Computed values

compound  symmetry  case  method  remark  result  lab value
PdRaO$_2$  Cmcm, No. 63  N on the O site, 1/16 substitution  mBEEF  -  net spin moment of the cell 1.001 μB; largest spin moment on one atom 0.500 μB  -
ZnCuBa$_2$(11$\bar{2}$0) surface  R3m, No. 160  8.9 Å thick layer  HSE  -  density of states within about 0.2 eV of the Fermi level 0.796 states/eV per atom  -
Ca4YIn5  P4/mmm  (110) surface, 5.4 Å film  HSE  doubtful: it includes the strain energy of another functional's geometry  surface energy 0.74 J/m²  -
BiPtRaO$_6$  P312, No. 149  neutral native O interstitial, 27-atom host supercell  HSE  -  density of states within about 0.4 eV of the Fermi level 0.441 states/eV per atom  -
Y4CS3  I4/mmm  -  HSE  -  theoretical band gap 0.00 eV  -
Ga$_2$Mg$_3$Si$_3$N$_8$  P$\bar{4}$, No. 81  -  N12  -  theoretical widest gap near the Fermi level 3.015 eV; theoretical gap between filled and empty levels 3.015 eV  -
YbB12  Fm-3m  -  r²SCAN  -  theoretical band gap 0.00 eV  band gap = 0.02 eV (face-centered cubic, single crystal, Arrhenius fit of Hall resistivity)
FeLa(11$\bar{2}$0) surface  R$\bar{3}$m, No. 166  5.9 Å thick layer  HSE  doubtful  work function 2.79 eV  -
Sc2C  P-3m1  -  WC  doubtful: it includes the strain energy of another functional's geometry  formation energy -0.48 eV per atom  -
Sn$_4$AgNi$_2$  R$\bar{3}$m, No. 166  -  GGA-PBEsol  without LO-TO splitting  highest zone-center phonon 207 cm⁻¹  -
CuZrSc$_4$  P4/mmm, No. 123  neutral O interstitial, 24-atom supercell, elemental reference states  SevenNet-l3i5 (machine-learned potential)  -  formation energy -5.41 eV  -
Ag$_3$Au$_8$Sr  Cm, No. 8  Li on the Ag site (next to 4 Ag and 12 Au), doped with 16.7% lithium  AM05  -  density of states within about 0.4 eV of the Fermi level 0.275 states/eV per atom  -
Sc2Ir3Zn  P-3m1  -  PET-OMat-S (machine-learned potential)  -  lowest optical phonon at the zone centre (negative if imaginary) 98.82 cm⁻¹  -
CuHfGe$_2$(101) surface  P4/nmm, No. 129  3.5 Å thick layer  HSE  -  theoretical band gap 0.00 eV  bulk CuHfGe2 (P4/nmm): band gap = 0 eV (a metal, no gap)
AlIn$_6$P$_3$As$_4$  Cm, No. 8  neutral vacant P site (site 2 of 3), 42-atom host supercell  HSE  -  density of states within about 0.4 eV of the Fermi level 0.306 states/eV per atom  -
Hf2ZrSnS8  Pm  -  r²SCAN+D3(BJ)  -  formation energy -1.53 eV per atom  -